formula	symmetry	system	measured	theory	result
1T-nickel ditelluride	-	-	a = 3.843 Å (CdI2 type, X-ray powder diffraction), density = 7.35 g/cm³ (melonite, specific gravity of mineral)	PBE+D3(BJ)	a 3.840 Å; c 5.107 Å; ρ_calc 7.993 g/cc; mean nearest-neighbour (NN) spacing 2.576 Å; d_min(Te–first shell) 2.576 Å; distance from tellurium to the furthest atom in its first coordination sphere 2.576 Å
tetragonal TlGaSeTe	P4mm, tetragonal	at 8 GPa	-	PBEsol	a 3.382 Å; c 7.524 Å; ρ_calc 9.274 g/cc; mean nearest-neighbour (NN) spacing 2.919 Å; d_min(Se–first shell) 2.723 Å; distance from selenium to the furthest atom in its first coordination sphere 2.723 Å
cubic FeCoCuPb	F-43m, cubic	-	-	PBE	a 6.187 Å; ρ_calc 10.81 g/cc; mean nearest-neighbour (NN) spacing 2.679 Å
tetragonal Hf2Zr2NbN5	I4/mmm, tetragonal	-1% biaxial strain in the (110) plane	-	PBE	a 3.192 Å; c 22.56 Å; ρ_calc 10.15 g/cc; mean nearest-neighbour (NN) spacing 2.225 Å; d_min(N–first shell) 2.182 Å; distance from nitrogen to the furthest atom in its first coordination sphere 2.314 Å
monoclinic RuNiGe2	P2_1, monoclinic	+1% biaxial strain in the (010) plane	-	PBE	a 4.802 Å; unit cell dimension b 4.780 Å; c 4.859 Å; ρ_calc 9.083 g/cc; mean nearest-neighbour (NN) spacing 2.456 Å; d_min(Ru–first shell) 2.470 Å
LiLaSb2O7	I-4m2	-1.5% biaxial strain in the (001) plane	-	LDA	a 3.816 Å; c 19.79 Å; ρ_calc 5.779 g/cc; mean nearest-neighbour (NN) spacing 2.021 Å; d_min(La–first shell) 2.557 Å; distance from lanthanum to the furthest atom in its first coordination sphere 2.698 Å
monoclinic Ge4SSe3	P2_1, monoclinic	+1.2% uniaxial strain along [010]	-	rev-vdW-DF2	a 7.637 Å; unit cell dimension b 4.422 Å; c 11.51 Å; ρ_calc 5.066 g/cc; mean nearest-neighbour (NN) spacing 2.543 Å; d_min(Ge–first shell) 2.462 Å
tetragonal La2AlNiO6	P4/mmm, tetragonal	+1% biaxial strain in the (001) plane	-	PBEsol	a 3.834 Å; c 7.471 Å; ρ_calc 6.947 g/cc; mean nearest-neighbour (NN) spacing 2.043 Å; d_min(O–first shell) 1.859 Å; distance from oxygen to the furthest atom in its first coordination sphere 1.917 Å
WZ indium phosphide	-	+2.4% uniaxial strain along [0001]	InP (P63mc): a = 4.142, c = 6.801 Å (nanostructure, X-ray diffraction); unstrained InP (zincblende, F-43m): density = 4.78 g/cm³	PBEsol	a 4.128 Å; c 6.975 Å; ρ_calc 4.704 g/cc; mean nearest-neighbour (NN) spacing 2.550 Å; d_min(P–first shell) 2.550 Å; distance from phosphorus to the furthest atom in its first coordination sphere 2.582 Å
hexagonal TiReSi	P-62m, hexagonal	+1% uniaxial strain along [0001]	unstrained TiReSi (P-62m): a = 6.787, c = 3.223 Å	PBE	a 6.795 Å; c 3.275 Å; ρ_calc 9.973 g/cc; mean nearest-neighbour (NN) spacing 2.519 Å; d_min(Ti–first shell) 2.638 Å; distance from titanium to the furthest atom in its first coordination sphere 2.914 Å
CaCu5-type LaCo5	P6/mmm	-	a = 5.109, c = 3.967 Å (293 K, time-of-flight neutron powder diffraction), density = 8 g/cm³ (CaCu5 type)	PBEsol	a 4.945 Å; c 3.939 Å; ρ_calc 8.631 g/cc; mean nearest-neighbour (NN) spacing 2.503 Å
rhombohedral InSbNi2O6	R3, rhombohedral	-	a = 5.216, c = 14.014 Å (ordered corundum derivative (Ni3TeO6 type), powder, hexagonal setting, quoted from earlier experiment)	PBEsol	a 5.203 Å; c 13.97 Å; ρ_calc 6.842 g/cc; mean nearest-neighbour (NN) spacing 2.017 Å